Crystal	Space group	System	experiment	Theory	Remark	Result
thortveitite-type Cd2As2O7	-	carriers: holes	-	HSE06 with spin-orbit coupling where it matters, at 300 K	-	hole density-of-states effective mass (HSE06) 2.58 mₑ
MoCoGe	Pnma	-	-	DFT (r2SCAN)	-	E_f -0.1 eV per atom
TiNb2C2	Fddd	(013) surface	-	DFT (r2SCAN)	on (013), N next to Nb, H to Nb and Ti	E_ads(dissociated NH3, adjacent fragments, r2SCAN) -2.78 eV
Gd2SiO5	Pnma, No. 62	(210) slab	-	DFT (r2SCAN)	-	E_surf 0.5 J/m2
Ba4Nb2O9	P63/m	-	-	G₀W₀@r2SCAN (with r2SCAN's spin-orbit coupling added)	-	calculated minimum direct band gap (G0W0+SOC) 5.65 eV; calculated minimum direct gap minus fundamental gap from G0W0 with spin-orbit coupling 0.00 eV
Y3ScO6	R-3, No. 148	-	-	DFT (r2SCAN)	-	theoretical density 4.80 g/cm³; energy above the convex hull of competing phases -5 meV/atom; cohesive energy (E_coh) 7.22 eV per atom
CaPb3Se4	Cmmm	-	-	r2SCAN+rVV10	-	elongation of the Wulff shape 1.01; equilibrium morphology flatness 1.07; mean surface energy of the equilibrium morphology 0.423 J/m2; formation energy at a particle size of 5 nm -0.967 eV per atom
CaIrCu	Imma	(110) surface	-	DFT (r2SCAN)	-	work function Φ 3.4 eV
Er2GaS	Cmcm, No. 63	-	-	hybrid DFT (HSE06)	4f levels left out	calculated bandgap energy 0.0 eV
Gd2ZrO5	P2_1/c, No. 14	-	-	hybrid DFT (HSE06)	-	calculated bandgap energy 5.5 eV
Mg4Ir7As6	Im-3m, No. 229	-	-	DFT (r2SCAN)	-	elongation of the Wulff shape 1; equilibrium morphology flatness 1; mean surface energy of the equilibrium morphology 1.105 J/m2; formation energy at a particle size of 5 nm -0.366 eV per atom; degree of sphericity of the equilibrium crystal habit 0.95
In2BiTe	P4/mmm, No. 123	-	-	r2SCAN+rVV10	-	total magnetic moment per atom 0.0 μB per atom
Sc3S2	P63mc	-	-	r2SCAN+rVV10	-	mean surface energy of the equilibrium morphology 1.153 J/m2; area fraction of the dominant facet family in the Wulff shape 50 %; equilibrium morphology flatness 1; elongation of the Wulff shape 1.21; degree of sphericity of the equilibrium crystal habit 0.94; formation energy at a particle size of 5 nm -1.531 eV per atom
CdSb2O6	P-31m, No. 162	-	optical gap 3.48 eV (at an unstated temperature, from a diffuse-reflectance Tauc plot, on a powder)	hybrid DFT (HSE06)	-	calculated bandgap energy 3.6 eV
HfMn6Ga2Sn4	P6/mmm, No. 191	-	-	DFT (r2SCAN)	-	total magnetic moment per atom 1.6 μB per atom
BaInAlTe4	P4/nbm, No. 125	-	-	the Wannier-Mott model (on r2SCAN's masses and permittivity)	by the Wannier-Mott model	calculated exciton binding energy included in the optical gap 0.05 eV
BaPdBi	P-6m2, No. 187	(11-21) slab	-	DFT (r2SCAN)	-	work function Φ 3.3 eV
Ag2SiS3	P2_1/c, No. 14	-	-	DFT (r2SCAN)	-	conduction-band effective mass 0.28 mₑ
MgSi2B2O8	P-1, No. 2	-	-	r2SCAN+rVV10	-	theoretical density 3.40 g/cm³; energy above the convex hull of competing phases 193 meV/atom; cohesive energy (E_coh) 6.30 eV per atom
RbYBr4	C2/c, No. 15	-	-	DD-r2SCANH with spin-orbit coupling	-	calculated bandgap energy 7.2 eV
La4Ge5Si2	P2/m, No. 10	(10-1) slab	-	DFT (r2SCAN)	-	E_surf 0.8 J/m2
Zr8Si	I4/mmm, No. 139	-	-	DFT (r2SCAN)	-	bulk modulus B 101 GPa
GdBiS3	Pnma, No. 62	-	-	r2SCAN+rVV10	-	theoretical density 6.56 g/cm³; cohesive energy (E_coh) 4.58 eV per atom
L12 Ni3Ge	-	(221) slab, non-spin-polarized	-	DFT-PBEsol	-	work function Φ 4.8 eV
ReCd11As24	C222	-	-	r2SCAN+rVV10	-	largest atom-resolved magnetic moment 1.68 Bohr magnetons; volume magnetization μ_0M 0.04 T
BiGa3(NO2)4(NO3)16	I-4, No. 82	(211) slab	-	r2SCAN+rVV10	may be polar	E_surf 0.3 J/m2
ThAuAl2	Cmcm, No. 63	(130) slab	-	DFT (r2SCAN)	-	E_surf 1.1 J/m2
ZrTa3N6	P2_1/m, No. 11	-	-	DFT (r2SCAN)	-	γ (most stable face and termination) 1.13 J/m2; Φ (lowest-energy face, lowest-energy termination) 4.69 eV
Ag2CdGeTe4	I-4, No. 82	neutral Te monovacancy, at the Te-rich extreme	-	DFT (r2SCAN)	-	formation energy E_f 1.6 eV
ordered In0.5Al0.5Bi	I-42d, No. 122	-	-	DFT-PBEsol	-	bulk modulus B 39 GPa
Hf6Pd7Ga16	Fm-3m, No. 225	-	-	DFT (r2SCAN)	-	bulk modulus B 136 GPa
Lu2GeO5	C2/c	-	-	DFT (r2SCAN)	-	bulk modulus B 88 GPa